Na3NbO4 [C2/m] | DFT-r2SCAN | K<sub>0</sub> 75 GPa
Hf<sub>2</sub>ZrCu [P4/mmm] | DFT-r2SCAN | K<sub>0</sub> 115 GPa
Sc<sub>5</sub>PTe<sub>5</sub> [C2/m] | r²SCAN+rVV10 | K<sub>0</sub> 62 GPa
CrGa<sub>4</sub> [Im-3m] | DFT-r2SCAN | K<sub>0</sub> 101 GPa
Sr₆AgN [C2/m, no. 12] | r²SCAN+rVV10 | K<sub>0</sub> 19 GPa
Cs<sub>2</sub>SrV<sub>4</sub>O<sub>12</sub> [P4/mmm] | DFT-r2SCAN | K<sub>0</sub> 53 GPa
Zr<sub>6</sub>NiSb<sub>2</sub> [P-62m] | DFT-r2SCAN | K<sub>0</sub> 121 GPa
C<sub>12</sub>H<sub>14</sub>Cu<sub>3</sub>N<sub>16</sub>O<sub>6</sub> [P-1] | r²SCAN+rVV10 | K<sub>0</sub> 17 GPa
BaIn<sub>2</sub>P<sub>2</sub> [P6<sub>3</sub>/mmc] | r²SCAN+rVV10 | K<sub>0</sub> 56 GPa
KLiSe [P4/nmm] | DFT-r2SCAN | K<sub>0</sub> 26 GPa
Mn(O<sub>2</sub>)<sub>2</sub> [P2/m] | DFT-r2SCAN | K<sub>0</sub> 71 GPa
Ba<sub>4</sub>ZnTiTa<sub>2</sub>O<sub>12</sub> [P4/mmm] | DFT-r2SCAN | K<sub>0</sub> 163 GPa
Hf<sub>3</sub>IrZn<sub>2</sub> [P-3m1] | DFT-r2SCAN | K<sub>0</sub> 153 GPa
Ti3Ni4In [P4/mmm] | DFT-r2SCAN | K<sub>0</sub> 162 GPa
VPt<sub>6</sub>In [P4/mmm] | DFT-r2SCAN | K<sub>0</sub> 234 GPa
Ca<sub>2</sub>Cu<sub>3</sub>Al [P6<sub>3</sub>/mmc] | DFT-r2SCAN | K<sub>0</sub> 66 GPa
ZrNi<sub>4</sub>P<sub>2</sub> [P4<sub>2</sub>/mnm] | DFT-r2SCAN | K<sub>0</sub> 212 GPa
V<sub>7</sub>Ge [Pm-3] | DFT-r2SCAN | K<sub>0</sub> 194 GPa
BaHo<sub>2</sub>PdO<sub>5</sub> [P4/mbm] | DFT-r2SCAN | K<sub>0</sub> 153 GPa
MnIr<sub>2</sub>Zn [Fm-3m] | DFT-r2SCAN | K<sub>0</sub> 232 GPa
YPdSn [P-62m] | DFT-r2SCAN | K<sub>0</sub> 98 GPa
La<sub>2</sub>MgAg<sub>2</sub> [P4/mbm] | DFT-r2SCAN | K<sub>0</sub> 52 GPa
RuTa<sub>4</sub>S<sub>8</sub> [P6<sub>3</sub>/mmc] | DFT-r2SCAN | K<sub>0</sub> 110 GPa
ordered Sc<sub>3</sub>CSe<sub>0.5</sub>S<sub>1.5</sub> [C2/m] | DFT-r2SCAN | K<sub>0</sub> 112 GPa
Bi<sub>2</sub>TeI [R-3m] | r²SCAN+rVV10 | K<sub>0</sub> 22 GPa [measured: bulk modulus 37 GPa (powder, synchrotron XRD in a diamond anvil cell)]
Zn<sub>3</sub>BeO<sub>4</sub> [Pmn2<sub>1</sub>] | DFT-r2SCAN | K<sub>0</sub> 166 GPa
LaPd<sub>2</sub>Au<sub>3</sub> [P6/mmm] | DFT-r2SCAN | K<sub>0</sub> 132 GPa
skutterudite Co<sub>2</sub>Ge<sub>3</sub>S<sub>3</sub> | DFT-r2SCAN | K<sub>0</sub> 119 GPa
tetragonal YLF | DFT-r2SCAN | K<sub>0</sub> 87 GPa [measured: bulk modulus 80 GPa (equation-of-state fit to experimental data)]
Ta<sub>2</sub>Se<sub>3</sub> [P2<sub>1</sub>/m] | DFT-r2SCAN | K<sub>0</sub> 72 GPa
TiVS<sub>3</sub> [P2<sub>1</sub>/m] | DFT-r2SCAN | K<sub>0</sub> 68 GPa
MgPtF<sub>6</sub> [R-3] | DFT-r2SCAN | K<sub>0</sub> 37 GPa